| Compound | Symmetry | Theory | Result | observed |
|---|---|---|---|---|
| Cs₂Cd₃Te₄ | Ibam | HSE06 hybrid DFT | lattice constant b 13.188 Å; cell length c 15.800 Å | a = 6.667, b = 13.01, c = 15.39 Å (diffraction, on the paper's own axes) |
| BaLa2In2Se7 | Pbam | GGA-PBEsol | lattice constant b 12.796 Å | - |
| LiFePO4 | Pnma | r2SCAN meta-GGA | lattice constant b 5.988 Å; cell length c 4.676 Å | a = 10.336, b = 6.007, c = 4.695 Å (powder X-ray diffraction, on the paper's own axes) |
| TlAsS₂ | P2₁/c | GGA-PBE | lattice constant b 11.646 Å; cell length c 13.082 Å; unit cell parameter beta 105.78 deg | - |